Calculated properties

ErSeF (space group P4/nmm), on the lattice of ErSF | HSE | computed band gap 0.00 eV
hexagonal Ti2AgPtGa2 (space group P-6m2) | r2SCAN+SOC | computed band gap 0.00 eV
tetragonal AgZn2GaTe4 (space group I-42m) | optB88-vdW | computed band gap 0.62 eV
Ba3Lu4O9 (space group R32), -1% biaxial strain in the (0001) plane | HSE | computed band gap 4.76 eV [experiment: unstrained Ba3Lu4O9 (R3): band gap 5.64 eV (powder, diffuse reflectance)]